First-principles data

As measured, unstrained NbKO3 (Amm2) has a volume of 12.94 Å³/atom (diffraction). With MS-B86bl, we obtain for orthorhombic NbKO3 (+1.6% biaxial strain in the (010) plane) a volume of 14.0 Å³/atom. Experimentally, unstrained SnSe2 (P-3m1) has a volume of 25.64 Å³/atom (diffraction). With r2SCAN+D3(BJ), we obtain for 1T-SnSe2 (+1.5% biaxial strain in the (0001) plane) a volume of 26.7 Å³/atom. Calculations on TaAl2W6Ti3 [Imm2] with DFT (PBEsol) yield a volume of 15.7 Å³/atom. With DFT (PBEsol), we obtain for Cs2Mn4Se3S [Amm2] (remark: not the ground state) a volume of 20.3 Å³/atom. Calculations on Ga2PdLaSi [Imm2] with DFT (PBEsol) yield a volume of 18.5 Å³/atom. With optPBE-vdW, we obtain for Mo3Ta2Ti [P4/mmm] a volume of 16.6 Å³/atom. With OFR2, we obtain for InAuSb2 [Pmm2] a volume of 23.7 Å³/atom. Calculations on Rh3V2 [Immm] (at 16 GPa) with DFT (r2SCAN) yield a volume of 12.8 Å³/atom.